ScIr2Al2 (No. 127); r2SCAN meta-GGA; average volume per atom: 15.3 Å^3/atom
orthoferrite TmFeO3; r2SCAN+U; average volume per atom: 11.0 Å^3/atom; vs experimental value: volume 11.10 Å³/atom (diffraction)
V3NiP2 (No. 26); r2SCAN meta-GGA; average volume per atom: 12.2 Å^3/atom
C18H14O2S2 (No. 2); r2SCAN+rVV10; average volume per atom: 10.1 Å^3/atom; vs experimental value: volume 10.94 Å³/atom (293 K, diffraction)
Zr3Cu5Al6 (Pmmn); r2SCAN meta-GGA; average volume per atom: 15.5 Å^3/atom
Ce2TeS2 (P-3m1); r2SCAN+rVV10; average volume per atom: 29.2 Å^3/atom
Ba3Pt8Au (No. 160); r2SCAN meta-GGA; average volume per atom: 20.2 Å^3/atom
HoOs2 (P63/mmc); r2SCAN meta-GGA; average volume per atom: 17.6 Å^3/atom